Crystal & Space group & Case & Functional & Result & observed \\
\hline
YIrGe$_{2}$ & Cmcm, #63 & at 6 GPa & r²SCAN+SOC & DOS within ~0.2 eV of E$_{F}$ 0.383 states/eV per atom & - \\
HfSnO$_{4}$ & Pmn2$_{1}$, #31 & +1% uniaxial strain along [001] & LDA & calculated VBM–CBM gap 2.10 eV & - \\
CaIn$_{2}$ & R$\bar{3}$m, #166 & - & RPA@r²SCAN & E$_{form}$ -0.21 eV per atom & - \\
pyrite iridium dioxide & - & at 20 GPa & MS-PBEl & V/N 9.3 A^3/atom & IrO2 (P42/mnm) at ambient pressure: volume 10.68 Å³/atom (diffraction) \\